First-principles data

According to r2SCAN meta-GGA, Hf2 Si4 Ta1 Ti1 in Pmmm has a DOS near E_F (about ±0.2 eV) of 0.487 states/eV per atom.
According to B1WC, K2 Na1 O4 Sb1 in I-4 has a theoretical min. direct gap of 4.388 eV.
At the HSE06 hybrid DFT level, CsPbBr3 in P4/mbm (-1.2% biaxial strain in the (001) plane) shows a theoretical min. direct gap of 2.447 eV, a harmonic average of the effective mass of holes over crystal directions of 0.235 m0, a strain energy of 1.388 meV/atom and a half-trace of the in-plane stress tensor (compression negative) of -0.419 GPa. In the lab, unstrained CsPbBr3 (Pnma) shows a hole mass of 0.24 m_e (single crystal, angle-resolved photoelectron spectroscopy).
According to r2SCAN meta-GGA, Nb2 O6 Ti1 in C2/c has a density of 5.536 g cm⁻³, an average nearest-neighbor distance of 1.999 Å, a lattice parameter a of 15.51 Å, a cell length b of 5.060 Å, a c-axis lattice parameter of 5.278 Å and a lattice angle β of the conventional cell of 107.3 °.
According to HSE06 hybrid DFT, Al2 Ga2 Lu1 in I4/mmm ((001) plane strained biaxially by +2%) has a DOS near E_F (about ±0.2 eV) of 0.342 states/eV per atom.
At the r2SCAN meta-GGA level, NaLaZr2O6 in P4/mmm (remark: doubtful) shows an electron band mass of 0.62 m0.
At the r2SCAN meta-GGA level, Au1 Fe1 Ti4 in P4/mmm shows a volume of 15.5 Å^3/atom.
According to mBEEF, Hf1 Mo1 Se8 Sn2 in C2/m (remark: doubtful: it includes the strain energy of another functional's geometry) has an enthalpy of formation of -0.52 eV/atom.
According to TM, Mn3 Pt1 in Pm-3n (up-up-down magnetic order) (remark: doubtful: it includes the strain energy of another functional's geometry) has an energy difference ΔE with respect to the FM-initialised solution of -156.1 meV per Mn atom.
At the r2SCAN meta-GGA level, yttrium zirconate (Y₂Zr₂O₇) in C2/m (remark: doubtful) shows a harmonic average of the effective mass of holes over crystal directions of 1.877 m0.
According to PBEsol+DMFT, MoNbSe2Te2 in P3m1 has a largest persistent d-electron local moment in the paramagnet of 0.214 μ_B, a largest instantaneous d-shell moment m_inst of 1.854 μ_B and an effective mass enhancement of 1.147.
According to HSE06 hybrid DFT, C4 Hf1 Si3 in Amm2 (Amm2 ordering) has an onset energy of strong light absorption (abs. coeff. 10/μm) of 3.531 eV, a reflectance R at λ = 589 nm of 24.32 %, a real refractive index (589 nm) of 2.946, an absorption index k at 589 nm of 0.000, a real refractive index (193 nm) of 2.950 and an absorption index k at 193 nm of 1.695.
According to SCAN, HgInTeI in P3m1 (-0.8% biaxial strain in the (0001) plane) has an electron band mass of 0.14 m0.
At the SCAN level, Ga1 Se2 in P1 (uniaxially strained by +2.4% along [100], zero transverse strain) shows an electron band mass of 0.25 m0.
At the PET-MAD-S 1.6 (machine-learned potential) level, zinc selenide (ZnSe) in P6₃/mmc shows an energy difference ΔE vs. the rock salt (B1) structure of 11.93 meV/atom.
At the SCAN+rVV10 level, C4 Nb1 W2 Zr1 in Imma (Imma ordered phase, 46% dissimilar pairs) shows a DOS near E_F (about ±0.4 eV) of 0.335 states/eV per atom.
At the DFT (PBEsol) level, Cu5Co2Ni5 in C2/m shows a volume of 10.8 Å^3/atom.
At the DFT (PBEsol) level, CdGaAlSe3Te in P1 (remark: without LO-TO splitting) shows an ω_max(Γ) of 357 cm-1.
At the PET-OMAD-S (machine-learned potential) level, alpha′-Ag₃In in Pm-3m shows a bulk modulus K of 94 GPa.
According to revTPSS, Ni1 Si2 Ta2 in P4/mbm has a DOS near E_F (about ±0.2 eV) of 0.554 states/eV per atom.
According to DFT-LDA, BaSnF6 in Fm-3m (remark: doubtful) has a harmonic average of the effective mass of holes over crystal directions of 8.995 m0.
At the M06-SX level, SbBPAs in R3m shows a theoretical band-gap energy of 0.00 eV.
At the DFT (PBEsol) level, S1 Se4 Sn5 in C2/m (pressurized to 3 GPa) shows a lattice parameter a of 13.62 Å, a cell length b of 4.116 Å, a c-axis lattice parameter of 10.05 Å, a density of 6.366 g cm⁻³ and an average nearest-neighbor distance of 2.881 Å.
According to MS-B86bl, As1 Ga6 P2 Sb3 in P3m1 ((0001) plane strained biaxially by -1%) has a strain energy of 2.171 meV/atom and a half-trace of the in-plane stress tensor (compression negative) of -1.516 GPa.
According to HSE06 hybrid DFT, In4AlAs5 in Cm (-1.5% biaxial strain in the (100) plane) has a volume of 26.7 Å^3/atom.
According to HSE06 hybrid DFT, K1 P2 Tl1 Zn2 in P-3m1 has a volume of 24.5 Å^3/atom.
According to r2SCAN meta-GGA, Co1 Ni2 Ta1 in Amm2 has a lattice parameter a of 4.149 Å, a cell length b of 5.185 Å, a c-axis lattice parameter of 8.816 Å, a density of 12.51 g cm⁻³, an average nearest-neighbor distance of 2.481 Å and a shortest Ni–X distance (X any atom) of 2.460 Å.
According to HLE17, N2 S1 Se1 Sr5 in Cm has an electron band mass of 0.36 m0.
According to PBEsol+DMFT, Nb1 P1 V2 in Cmcm ((001) plane strained biaxially by -1%) has a largest persistent d-electron local moment in the paramagnet of 0.147 μ_B, a largest instantaneous d-shell moment m_inst of 1.837 μ_B and an effective mass enhancement of 1.218.
According to r2SCAN meta-GGA, YCuAl4Ge2 in R-3m has a bulk modulus K of 90 GPa.
According to HSE06 hybrid DFT, As5 Cu4 Y2 in I4/mmm (uniaxially strained by +1.6% along [110], zero transverse strain) has a theoretical band-gap energy of 0.00 eV.
According to DFT (PBEsol), a 2D slab of Br2 Co1 Cr1 S2 (uniaxial strain of -2% parallel to the shortest primitive vector) has a magnetic moment of 0.50 Bohr magnetons per atom.